DFT results

| formula | space group | experimental value | functional | volume per atom [A^3/atom] |
|---|---|---|---|---|
| CsMnF4 | Pbam, No. 55 | CsMnF4 (P4/nmm): volume = 16.66 Å³/atom (diffraction) | r²SCAN | 16.7 |